DFT results

| formula | symmetry | case | method | remark | result | experiment |
|---|---|---|---|---|---|---|
| MoP | #194 | +1.5% [1-100] uniaxial strain | PBEsol | doubtful | Fermi-level density of states 0.457 states/eV per atom | - |
| Ni | Fm-3m | - | PBE | - | Fermi-level density of states 1.679 states/eV per atom; mean Fermi speed 2.941 10⁵ m/s; spin polarization P close to the Fermi level -79.16 %; GH 97.44 GPa; isotropic Young's modulus in the Voigt–Reuss–Hill (VRH) scheme 251.3 GPa; elastic modulus C11 281.4 GPa | shear modulus = 80 GPa, Young's modulus = 215 GPa (purity above 98%), C11 = 250.8 GPa (10 MHz pulse-echo) |